Calculated properties

| Crystal | Symmetry | Method | Result | measured |
|---|---|---|---|---|
| AgBr | F-43m | GFN1-xTB (tight binding) | volume per atom 32 Å³/atom | AgBr (Fm-3m): volume 24.07 Å³/atom (diffraction) |
| Mo2TaTi | Fm-3m | DFT (PBEsol) | formation energy -0.1 eV/atom | - |